Simulation summary

crystal  symmetry  case  theory  remark  result  experiment
AgPd3Zn4  R-3m  at p = 6 GPa  PBEsol  -  a-axis lattice constant 5.595 angstrom; lattice parameter c 12.24 angstrom; D_calc 10.33 g/cc; mean NN distance 2.603 angstrom; shortest Ag–neighbor distance in the first coordination shell 2.603 angstrom; maximum distance from Ag to its first-shell neighbors 2.797 angstrom  -
AlSb  F-43m  +2% biaxial strain in the (001) plane  PW91  doubtful: the result may have an error that comes from the set-up or the analysis  electron effective mass 0.32 mₑ  unstrained AlSb (F-43m): electron mass 0.29 m_e (conductivity, X minima)
InGa3O6  Cm  under uniaxial strain of -2% in the [100] direction  HSE06@PBE  -  calculated bandgap energy 3.3 eV  (In0.25Ga0.75)2O3 (alloy): band gap 4.55 eV (film)
ScCdInO4  R3m  -  LDA  -  calculated lowest direct bandgap 1.327 eV  -
BaCa2F6  P-3m1  biaxially strained by +1.6% in the (0001) plane  PBEsol  -  volume per atom 16 Å³ per atom  -
Ga3PAs2  Imm2  -  PBEsol  -  a-axis lattice constant 3.948 angstrom; cell length b 11.85 angstrom; lattice parameter c 5.584 angstrom; D_calc 4.960 g/cc; mean NN distance 2.388 angstrom  -
Lu4C2TeSe  R3m  -  HSE06  -  calculated bandgap energy 0.5 eV  -
InGa2Al2P5  Imm2  -2.4% biaxial strain in the (010) plane  PET-OMat-S (machine-learned potential)  -  volume per atom 21 Å³ per atom  -
Cs2BaSi4  Ima2  -  PET-OMat-S (machine-learned potential)  -  formation energy -0.1 eV/atom  -
InN  F-43m  -  PET-MAD-S 1.6 (machine-learned potential)  -  volume per atom 16 Å³ per atom  InN (P63mc): volume 15.39 Å³/atom (diffraction)
BaPbNb2O6  P4/mmm  P4/mmm chemical order, 33% hetero-pairs  LDA  -  DOS within ~0.4 eV of E_F 0.289 states/eV per atom  -
MgZn3Se2Te2  Pm  -  MACE-MPA-0 (machine-learned potential)  -  Hill shear modulus 19.79 GPa; Young's modulus E in the Hill approximation 51.79 GPa; ν (Hill average) 0.308; longitudinal acoustic velocity (polycrystalline average) 3.873 km s⁻¹; isotropic aggregate V_S 2.039 km s⁻¹; Debye characteristic temperature from elastic data 224.5 K  -
GaB4N3P2  R3m  -  PBEsol  doubtful: the gap is so narrow that the bands may be crossed or inverted  calculated lowest direct bandgap 0.860 eV  -
W3TiS7Se  P3m1  -  rev-vdW-DF2  -  DOS within ~0.4 eV of E_F 0.160 states/eV per atom  -
LaYLu2O6  Pm  under uniaxial strain of +2% in the [100] direction  HSE06@PBE  -  calculated lowest direct bandgap 5.349 eV  -
rutile GeO2  -  under uniaxial strain of -3.6% in the [001] direction  PBEsol  without LO-TO splitting  highest phonon wavenumber at q = 0 (without LO–TO splitting) 826 cm⁻¹  unstrained GeO2 (rutile-type, P42/mnm): highest zone-centre phonon 873 cm⁻¹ (300 K, micro-Raman spectroscopy)
Ga2AlSbAs2  Pm  -  r2SCAN  -  electron effective mass 0.07 mₑ  -
cubic BaZrO3  -  -  GW (G₀W₀@PBE)  -  calculated lowest direct bandgap 4.849 eV  smallest direct gap 4.86 eV (cubic perovskite, UV-visible transmittance)
TaMo3S8  P-6m2  -1.5% biaxial strain in the (0001) plane  PBE+D3(BJ)  -  calculated bandgap energy 0.0 eV  -
LiSb2  Pa-3  -  PBE  without LO-TO splitting  highest phonon wavenumber at q = 0 (without LO–TO splitting) 392 cm⁻¹  -
Co3Au3Sn2  R3m  -  RPBE  -  net magnetic moment μ 0.5 μB/atom  -
CuAlSiSe4  I-4  biaxially strained by -3% in the (001) plane  PBE  -  calculated lowest direct bandgap 1.699 eV  -
EuAg5In  Pnma  -  PBE+U  -  formation energy -0.2 eV/atom  -
ZrMoN2  P-6m2  -  WC  -  DOS within ~0.2 eV of E_F 0.417 states/eV per atom; ⟨v_F⟩ 4.686 10⁵ m/s  -